Crystal  Symmetry  Case  Theory  Remark  Atomic volume [Å³/atom]  lab value
MgTe  Fm-3m  +1% biaxial strain in the (001) plane  PBEsol  -  26.1  unstrained MgTe (P63mc): volume = 33.00 Å³/atom (diffraction)
MgBeZn2O4  I-42m  -  PBE0  -  10.4  -
AgSr<sub>4</sub>  Pm-3m  -  r²SCAN  -  49.7  -
Pd<sub>5</sub>ZrAs  P4/mmm  -  r2SCAN+rVV10  -  16.2  -
GaIn<sub>3</sub>Se<sub>2</sub>S<sub>2</sub>  R3m  biaxially strained by +1% in the (0001) plane  PBEsol+D3  -  25.7  -
Zr<sub>2</sub>ScLa<sub>3</sub>Mg<sub>2</sub>O<sub>2</sub>  Fmmm  -  r²SCAN  -  22.3  -
powellite (MoCaO<sub>4</sub>)  -  biaxially strained by -0.5% in the (110) plane  vdW-DF-C09  -  12.6  unstrained MoCaO4 (I41/a): volume = 12.98 Å³/atom (diffraction)
BaSrTiSeS3  P21  -  PBEsol  doubtful: two programs disagree under PBEsol  26.8  -